MS-B86bl gives GaB<sub>5</sub>P<sub>6</sub> (space group P3m1, #156) a density of states within about 0.4 eV of the Fermi energy of 0.076 states/eV per atom.
PBEsol+SOC predicts that the Zr-Sn compound Zr<sub>2</sub>Sn (space group P4/nmm, #129) has a density of states within about 0.2 eV of the Fermi energy of 0.786 states/eV per atom.
RPA@r²SCAN gives As<sub>2</sub>S<sub>2</sub>Se (space group R-3m, #166) a ΔE<sub>f</sub> of -0.1 eV per atom.
r2SCAN meta-GGA predicts that InScY<sub>2</sub>Na<sub>4</sub>Te<sub>8</sub> (space group C2/m, #12) has a volume of 31 Å3/atom.
PET-OMAD-S (machine-learned potential) predicts that the Zn-In-Sn compound Zn<sub>2</sub>InSn<sub>2</sub> (space group I4/mmm, #139) (remark: doubtful: the cell is unstable against strain in DFT) has a C11 of 45.03 GPa, a C12 of 62.66 GPa, a C13 of 38.77 GPa, a C33 of 60.55 GPa and a C44 of 18.00 GPa.
r²SCAN+rVV10 gives MoS2 (space group P-6m2) (at 2 GPa) a directionally averaged hole effective mass (harmonic mean) of 0.736 mₑ and a median photon energy hν for optical transitions of 4.206 eV. When MoS2 (2H, P63/mmc) at ambient pressure is measured, the hole mass is 0.8 m_e (in the basal plane, 20 K, ARPES).
HSEsol gives Sn<sub>2</sub>NbSe<sub>2</sub>S<sub>4</sub> (space group C2/m, #12) (biaxial ε<sub>∥</sub> = -1.5%, (001) plane) a density of states within about 0.2 eV of the Fermi energy of 0.158 states/eV per atom.
HSE06+D3 predicts that phosphorus(III) fluoride (PF<sub>3</sub>) (space group Ama2, #40) (2 GPa) has a computed minimum direct band gap of 7.455 eV.
DFT (PBEsol) gives Zr<sub>5</sub>S<sub>4</sub> (zirconium sulfide) (space group I4/m, #87) (biaxial ε<sub>∥</sub> = -0.75%, (001) plane) a density of states within about 0.2 eV of the Fermi energy of 0.695 states/eV per atom, a total energy per atom referenced to zero strain of 1.104 meV/atom and a ⟨σ<sub>∥</sub>⟩ (tension positive) of -1.244 GPa.
r2SCAN meta-GGA predicts that Li<sub>3</sub>NpS<sub>4</sub> (lithium neptunium sulfide) (space group C2/c, #15) (remark: doubtful) has a directionally averaged hole effective mass (harmonic mean) of 1.596 mₑ.
r²SCAN+D3(BJ) gives P<sub>2</sub>Te<sub>3</sub> (space group C2/m, #12) a volume of 26 Å3/atom.
MACE-MPA-0 (machine-learned potential) gives CaHfPb<sub>2</sub>O<sub>6</sub> (calcium hafnium lead oxide) (space group P4mm, #99) a ΔE<sub>f</sub> of -2.2 eV per atom.
r2SCAN meta-GGA predicts that ScGa2AlN4 (space group Pmm2) has a strong-absorption onset (α = 10 μm⁻¹) of 3.981 eV, a spectral reflectance at 589 nm of 17.68 %, a 589 nm refractive index of 2.451, a k (589 nm) of 0.000, a 193 nm refractive index of 2.400 and a k (193 nm) of 1.886.
MACE-MPA-0 (machine-learned potential) predicts that Zr2OsSi2 (space group C2/m) has a ΔE<sub>f</sub> of -0.9 eV per atom.
HSE06 hybrid DFT gives iridium dinitride (IrN<sub>2</sub>) (space group P2<sub>1</sub>/c, #14) (biaxial ε<sub>∥</sub> = -0.75%, (100) plane) (remark: doubtful: two programs disagree under PBEsol) a total energy per atom referenced to zero strain of 3.408 meV/atom.
OFR2 gives CGeSi<sub>3</sub> (space group C2/m, #12) a density of states within about 0.2 eV of the Fermi energy of 0.102 states/eV per atom.
rVV10 gives C<sub>4</sub>H<sub>12</sub>Br<sub>6</sub>O<sub>4</sub>Ta<sub>2</sub> (space group P-1, #2) (-4.5% biaxial (001) strain at constant perpendicular cell length) a directionally averaged hole effective mass (harmonic mean) of 2.198 mₑ, a total energy per atom referenced to zero strain of 8.148 meV/atom and a ⟨σ<sub>∥</sub>⟩ (tension positive) of -2.367 GPa.
MACE-MPA-0 (machine-learned potential) predicts that MgCu<sub>2</sub>TiTe<sub>4</sub> (magnesium copper titanium telluride) (space group I-4, #82) (remark: without LO-TO splitting) has a highest-frequency Γ mode without LO–TO splitting of 241 cm^-1.
DFT (PBEsol) predicts that Zn2Mg2SSe3 (space group P3m1) has a computed minimum direct band gap of 1.703 eV.
HSE06 hybrid DFT gives Hg<sub>3</sub>Cd<sub>2</sub>S<sub>2</sub>Se<sub>3</sub> (space group Cm, #8) (-3.6% biaxial (100) strain at constant perpendicular cell length) a computed E<sub>g</sub> of 0.7 eV.
SG4 gives Al<sub>3</sub>Se<sub>2</sub>S (space group C2/c, #15) a density of states within about 0.4 eV of the Fermi energy of 0.406 states/eV per atom.
DFT (PBEsol) predicts that the U-Ru-Ga compound U<sub>2</sub>RuGa<sub>8</sub> (space group P4/mmm, #123) (+0.8% uniaxial strain parallel to [001]) (remark: not the ground state) has a density of states within about 0.4 eV of the Fermi energy of 1.171 states/eV per atom, a spin polarization P close to the Fermi level of 35.04 %, a total energy per atom referenced to zero strain of 0.388 meV/atom and a tension-positive uniaxial stress of 1.028 GPa.
DFT (PBEsol) predicts that Al<sub>8</sub>GaInAs<sub>4</sub>P<sub>6</sub> (space group Pm, #6) (biaxial ε<sub>∥</sub> = +1.5%, (001) plane) (remark: doubtful) has an average electron effective mass of 0.33 mₑ.
DFT (PBEsol) predicts that delafossite CoPdO<sub>2</sub> (space group R-3m, #166) has a density of states within about 0.2 eV of the Fermi energy of 0.163 states/eV per atom and a mean Fermi velocity ⟨v<sub>F</sub>⟩ of 5.265 10⁵ m/s.
DFT-LDA predicts that HgZn<sub>7</sub>Se<sub>7</sub>Te (space group P3m1, #156) (-1% uniaxial strain parallel to [0001]) (remark: doubtful: the gap is so narrow that the bands may be crossed or inverted) has a computed minimum direct band gap of 0.072 eV.
r2SCAN meta-GGA gives tetragonal Tl<sub>4</sub>CdHgSi<sub>2</sub>Se<sub>8</sub> (space group No. 111) (remark: doubtful) a k (589 nm) of 0.327.
r2SCAN meta-GGA gives the Ti-Fe-Zn compound TiFe<sub>2</sub>Zn (space group P4/mmm, #123) (constrained to the TiFe<sub>2</sub>Cd lattice) (remark: doubtful) a density of states within about 0.2 eV of the Fermi energy of 0.695 states/eV per atom, a mean Fermi velocity ⟨v<sub>F</sub>⟩ of 2.911 10⁵ m/s, a spin polarization P close to the Fermi level of -40.86 % and a largest single-site spin moment (m<sub>max</sub>) of 2.916 μ_B.
r2SCAN meta-GGA predicts that SnInO<sub>4</sub> (tin indium oxide) (space group I-4m2, #119) (biaxial ε<sub>∥</sub> = -3.6%, (110) plane) has a volume of 14 Å3/atom.
PBEsol+DMFT predicts that CoMn<sub>2</sub>S<sub>2</sub>O<sub>4</sub> (space group Cm, #8) (+0.8% uniaxial strain parallel to [010]) has a highest long-lived on-site d-electron moment in the paramagnetic (PM) phase of 3.046 μ_B and a largest instantaneous d-electron local moment of 3.259 μ_B.
r2SCAN meta-GGA predicts that Cs2TlBiCl6 (space group Fm-3m) has a VRH Poisson's ratio of 0.386.
SevenNet-0 (machine-learned potential) gives In<sub>2</sub>NiIr<sub>2</sub>Nb<sub>3</sub>Mg (space group Amm2, #38) a ΔE<sub>f</sub> of -0.2 eV per atom.
DFT (PBEsol) gives B2 cobalt monosilicide (+0.5% uniaxial strain parallel to [111]) a volume of 10 Å3/atom.